DFT results

crystal	space group	system	theory	result	observed
CdMo2N4Zn	P-3m1	(0001) surface	r²SCAN	E_surf 0.8 J m⁻²	-
MgP4Si2Zn	I-4	-	r²SCAN+rVV10	calculated E_gap 1.5 eV	-
BiNb3SbTe5	Fmm2	temperature: 600, bands: hse06, carriers: holes, doping: 19	perturbation theory (r²SCAN)	high-frequency dielectric constant used as input to AMSET 22.9	-
calcite-type aluminum orthoborate	-	-	PBE0	calculated E_gap 8.8 eV	-
polonium dioxide (PoO2)	P63/mmc	-	r²SCAN	D_calc 4.16 g/cc; formation energy with respect to competing phases 649 meV/atom; atomization energy per atom 3.02 eV per atom; DOS(E_F) 0.74 per eV per atom	PoO2 (Fm-3m): density 8.9 g/cm³
CoNi2Si6	Immm	-	GGA-PBEsol	resistivity ρ at 300 K 7 uOhm cm	-
BN	P63mc	-	r²SCAN	calculated direct band gap 3.00 eV	BN (hexagonal (layered), P63/mmc): smallest direct gap 6.42 eV (film, 300 K, photocurrent excitation spectroscopy)
molybdenum ditelluride (MoTe2)	R-3m	temperature: 600, bands: hse06, carriers: holes, doping: 19	strained cells' stresses (r²SCAN+rVV10)	longitudinal modulus used as AMSET input 68 GPa	-
C3InTe	R-3m	-	HSE	calculated direct band gap 0.08 eV	-
BiGaMg2O6	R3	-	r²SCAN	modulus of rigidity 86 GPa; Young's modulus of elasticity 219 GPa	-
indium monotelluride (InTe)	P63/mmc	(11-22) surface	r²SCAN+rVV10	E_surf 0.4 J m⁻²	-
6H-GaAs	P63mc	(11-20) surface	r²SCAN+rVV10	VBM depth below vacuum 5.3 eV	GaAs (F-43m): ionisation energy 5.56 eV